First-principles data

Formula, Space group, Case, Method, Remark, Result, experiment
Ti3Ta3Al2C4, #164, -, PBEsol, -, "near-Fermi-level density of states (DOS, window half-width ≈ 0.4 eV) 0.313 states/eV per atom", -
Nb2MoVSe8, #6, -, PBE, doubtful, "near-Fermi-level density of states (DOS, window half-width ≈ 0.4 eV) 0.718 states/eV per atom", -
K3BiNb2O9, #99, +2.4% (001) biaxial strain, PBE, -, "near-Fermi-level density of states (DOS, window half-width ≈ 0.4 eV) 0.183 states/eV per atom; average of the two in-plane principal stresses (tension taken as positive) 7.192 GPa", -
ZnMn2Te4, #227, -, rev-vdW-DF2, -, "near-Fermi-level density of states (DOS, window half-width ≈ 0.4 eV) 0.540 states/eV per atom; electron spin polarization in an energy window around EF 27.64 %; maximum local spin moment 3.715 μB", -
TaMo3Se8, #187, -0.8% (0001) biaxial strain, PBE+D3(BJ), doubtful, "near-Fermi-level density of states (DOS, window half-width ≈ 0.4 eV) 0.206 states/eV per atom", -
VNbO4, #14, "spin-polarized, FM", r2SCAN, -, "near-Fermi-level density of states (DOS, window half-width ≈ 0.4 eV) 0.217 states/eV per atom; electron spin polarization in an energy window around EF 88.94 %; maximum local spin moment 1.776 μB", -
HfTa3Cr2C6, C2, spins ferromagnetic, r2SCAN, -, "near-Fermi-level density of states (DOS, window half-width ≈ 0.4 eV) 0.244 states/eV per atom; electron spin polarization in an energy window around EF 9.23 %; maximum local spin moment 2.524 μB", -
TaNBr, P-3m1, +1.5% biaxial strain in the (0001) plane, PBE, -, "near-Fermi-level density of states (DOS, window half-width ≈ 0.4 eV) 0.529 states/eV per atom", -
Hf4ZrTa5Si6, P3, +3.6% biaxial strain in the (0001) plane, PBEsol, -, "near-Fermi-level density of states (DOS, window half-width ≈ 0.4 eV) 0.637 states/eV per atom; strain energy 52.20 meV atom⁻¹; average of the two in-plane principal stresses (tension taken as positive) 12.90 GPa", -
FePt2Ni9, #65, -, PBE, -, "near-Fermi-level density of states (DOS, window half-width ≈ 0.4 eV) 1.286 states/eV per atom; electron spin polarization in an energy window around EF -55.98 %; maximum local spin moment 2.919 μB", -
WNbO4, #113, -, r2SCAN, -, "near-Fermi-level density of states (DOS, window half-width ≈ 0.4 eV) 0.339 states/eV per atom", -
Mg3CdCu4O8, Amm2, -, r2SCAN, -, "near-Fermi-level density of states (DOS, window half-width ≈ 0.4 eV) 0.276 states/eV per atom", -
Nb7Co6, #166, +1% strain applied along the [0001] axis, revPBE, -, "near-Fermi-level density of states (DOS, window half-width ≈ 0.4 eV) 1.081 states/eV per atom", -
Co3Ni2Si10, #166, -0.8% (11-20) biaxial strain, PBE, -, "near-Fermi-level density of states (DOS, window half-width ≈ 0.4 eV) 0.243 states/eV per atom; strain energy 1.647 meV atom⁻¹; average of the two in-plane principal stresses (tension taken as positive) -2.545 GPa", -
HfTa2Nb2N5, #38, -, PBEsol, -, "near-Fermi-level density of states (DOS, window half-width ≈ 0.4 eV) 0.361 states/eV per atom", -
brunogeierite (GeFe2O4), -, 6 GPa, revPBE, -, "near-Fermi-level density of states (DOS, window half-width ≈ 0.4 eV) 0.466 states/eV per atom; electron spin polarization in an energy window around EF -99.28 %; maximum local spin moment 3.578 μB", "GeFe2O4 (Fd-3m): ordered moment = 3 μB (for Fe, give or take 0.1, in a non-coplanar order with six propagation vectors, by neutron diffraction, on a single crystal)"
MoReSn2Se8, #156, -, PBEsol, -, "near-Fermi-level density of states (DOS, window half-width ≈ 0.4 eV) 0.415 states/eV per atom", -
MnFeNiO4, #74, "uniaxially strained by +1.6% along [100], zero transverse strain", PBEsol, -, "near-Fermi-level density of states (DOS, window half-width ≈ 0.4 eV) 0.338 states/eV per atom; electron spin polarization in an energy window around EF 74.83 %; maximum local spin moment 3.177 μB; σ_uniaxial (tensile > 0) 4.194 GPa", -
Au2CuIn3Sn6, #8, -, PBE, -, "near-Fermi-level density of states (DOS, window half-width ≈ 0.4 eV) 0.446 states/eV per atom", -
NbTi3O8, #12, "(001) in-plane biaxial strain of +2.4%, no out-of-plane cell relaxation", PBE, doubtful, "near-Fermi-level density of states (DOS, window half-width ≈ 0.4 eV) 0.376 states/eV per atom", -
Ag9InSnBi, #156, -, PBE, -, "near-Fermi-level density of states (DOS, window half-width ≈ 0.4 eV) 0.327 states/eV per atom", -
B2 MnNi, -, -1.2% (110) biaxial strain, PBE+rVV10L, not the ground state, "near-Fermi-level density of states (DOS, window half-width ≈ 0.4 eV) 0.848 states/eV per atom; maximum local spin moment 3.366 μB", -
CuFe2Co2Ni7, #115, -, PBEsol, -, "near-Fermi-level density of states (DOS, window half-width ≈ 0.4 eV) 0.992 states/eV per atom; electron spin polarization in an energy window around EF -55.16 %; maximum local spin moment 2.631 μB", -
Ta2Cr3NbC6, #47, +0.75% strain applied along the [010] axis, LDA, -, "near-Fermi-level density of states (DOS, window half-width ≈ 0.4 eV) 0.692 states/eV per atom; electron spin polarization in an energy window around EF 35.37 %; maximum local spin moment 1.621 μB", -
Ti5MoN6, #12, -1.2% strain applied along the [001] axis, SCAN, -, "near-Fermi-level density of states (DOS, window half-width ≈ 0.4 eV) 0.423 states/eV per atom", -
Hf2ZrNbO8, #115, -, PBE, doubtful, "near-Fermi-level density of states (DOS, window half-width ≈ 0.4 eV) 0.259 states/eV per atom", -
RuO2, Pa-3, -, PBE, -, "near-Fermi-level density of states (DOS, window half-width ≈ 0.4 eV) 0.536 states/eV per atom", -
L12 ScPt3, #221, -, WC, -, "near-Fermi-level density of states (DOS, window half-width ≈ 0.4 eV) 0.606 states/eV per atom", -
Sc2Fe17C3, R-3m, "+2.4% uniaxial strain along [0001], other dimensions held", PBEsol, -, "near-Fermi-level density of states (DOS, window half-width ≈ 0.4 eV) 1.024 states/eV per atom; electron spin polarization in an energy window around EF -8.61 %; maximum local spin moment 2.381 μB; σ_uniaxial (tensile > 0) 6.935 GPa", -
W3TiS6Se2, P3m1, -, PBE, -, "near-Fermi-level density of states (DOS, window half-width ≈ 0.4 eV) 0.170 states/eV per atom", -
cubic perovskite SrCoO3, -, ↑↓↑↓ spin stacking of (111) planes, PBE, doubtful, "near-Fermi-level density of states (DOS, window half-width ≈ 0.4 eV) 0.966 states/eV per atom", -
Fe3Ni3Se8, #12, -4.5% (001) biaxial strain, rev-vdW-DF2, -, "near-Fermi-level density of states (DOS, window half-width ≈ 0.4 eV) 0.745 states/eV per atom; electron spin polarization in an energy window around EF -6.84 %; maximum local spin moment 0.558 μB", -